At the PBE level, tetragonal Ga3As2Bi (I-4m2) shows a theoretical electronic band gap of 0.00 eV.
At the r2SCAN level, WMo2VS8 (P3m1) (+3% biaxial strain in the (0001) plane) shows a theoretical electronic band gap of 0.00 eV.
At the vdW-DF-C09 level, cubic Ca3AsSb (Pm-3m) shows a theoretical electronic band gap of 0.47 eV.
In the lab, unstrained AlSb (F-43m) shows a band gap of 1.63 eV (300 K). At the r2SCAN level, cubic AlSb (F-43m) (-0.8% [110] uniaxial strain) shows a theoretical electronic band gap of 1.44 eV.
According to PBE+D3(BJ), tetragonal CaO2 (I4/mmm) has a theoretical electronic band gap of 2.88 eV.
Experimentally, PbO2 (P42/mnm) has an optical gap of 1.7 eV (β). According to HSE06, beta-PbO2 (P4_2/mnm) has a theoretical electronic band gap of 0.00 eV.
In experiments on C (phase not stated), the band gap is 5.2 eV. According to PBE0, 4H diamond (C) (P63/mmc) has a theoretical electronic band gap of 7.03 eV.
Experimentally, Ga1.5Al0.5O3 (alloy, monoclinic beta, C2/m) has a band gap of 5.15 eV (film, XPS energy loss onset). At the HSE06@PBE level, monoclinic ordered Ga1.5Al0.5O3 (Cm) (+2.4% [100] uniaxial strain) shows a theoretical electronic band gap of 4.41 eV.
At the r2SCAN level, tetragonal Ta6RhPt (P4/mmm) shows a theoretical electronic band gap of 0.00 eV.
According to PBE, InAlSb2 (R3m) (at 4 GPa) has a theoretical electronic band gap of 0.67 eV.
According to PBEsol, Nb2S5 (I4/mmm) has a theoretical electronic band gap of 0.00 eV.
According to mBJ, orthorhombic SnGeSi2O8 (Immm) (under 12 GPa pressure) has a theoretical electronic band gap of 4.73 eV.
At the HSEsol level, cubic Ca3SnO (Pm-3m) (lattice parameters set to Sr3SnO values) shows a theoretical electronic band gap of 0.63 eV.
In experiments on unstrained TiN (rock-salt (B1), Fm-3m), the band gap is 0 eV (a metal, no gap). According to PBEsol, cubic TiN (Fm-3m) (lattice parameters set to InN values) has a theoretical electronic band gap of 0.00 eV.
According to PBE+D3(BJ), Al2SeS (P-6m2) (+1.5% biaxial strain in the (0001) plane) has a theoretical electronic band gap of 1.19 eV.
At the PBE level, tetragonal Ti2Ru4IrAl3 (P4mm) shows a theoretical electronic band gap of 0.00 eV.
At the GW (G0W0 from PBE) level, rhombohedral ZnSiN2 (R3m) shows a theoretical electronic band gap of 1.97 eV.
At the r²SCAN+rVV10 level, monoclinic NbWS4 (Cm) shows a theoretical electronic band gap of 0.00 eV.
According to HSE06@PBE, tetragonal Sr4As2O (I4/mmm) (-1.5% [110] uniaxial strain) has a theoretical electronic band gap of 1.92 eV.
In the lab, WO3 (P21/c) shows a band gap of 2.8 eV (n-type). According to r²SCAN+rVV10, alpha-WO3 (P4/nmm) has a theoretical electronic band gap of 0.91 eV.
At the HSE06 level, ilmenite-type MnGeO3 (R-3) shows a theoretical electronic band gap of 3.53 eV.
When BaS2 (C2/c) is measured, the band gap is 2.72 eV (nanostructure, diffuse reflectance). At the HSE06 level, monoclinic BaS2 (C2/c) (shear strain of +4.5% between the [100] and [010] directions) shows a theoretical electronic band gap of 2.47 eV.
At the HSE06 level, triclinic ScAlGa6O12 (P1) shows a theoretical electronic band gap of 4.25 eV.
According to PW91, trigonal CuSb2GaSe5 (P3m1) has a theoretical electronic band gap of 0.00 eV.
At the PBEsol level, Au2CoIn (P3m1) shows a theoretical electronic band gap of 0.00 eV.
According to r²SCAN+rVV10, trigonal W2MoCrN4 (P3m1) has a theoretical electronic band gap of 0.00 eV.
According to HSE06, a nanosheet of ScBiSb2Se6 has a theoretical electronic band gap of 1.36 eV.
According to r²SCAN+rVV10, KSbV2O8 (R-3) (on the lattice of KSbP2O8) has a theoretical electronic band gap of 3.09 eV.
At the PBEsol level, Ba2PbZr3O9 (P4/mmm) (on the lattice of Ba2PbTi3O9) shows a theoretical electronic band gap of 3.51 eV.
According to HSE06, thortveitite-type Cd2As2O7 has a theoretical electronic band gap of 3.59 eV.
According to PBE+D3(BJ), KCu7O4 (C2/m) has a theoretical electronic band gap of 0.77 eV.
According to PBE0@PBE, orthorhombic ordered Sn0.75Si0.25O2 (Cmmm) has a theoretical electronic band gap of 3.58 eV.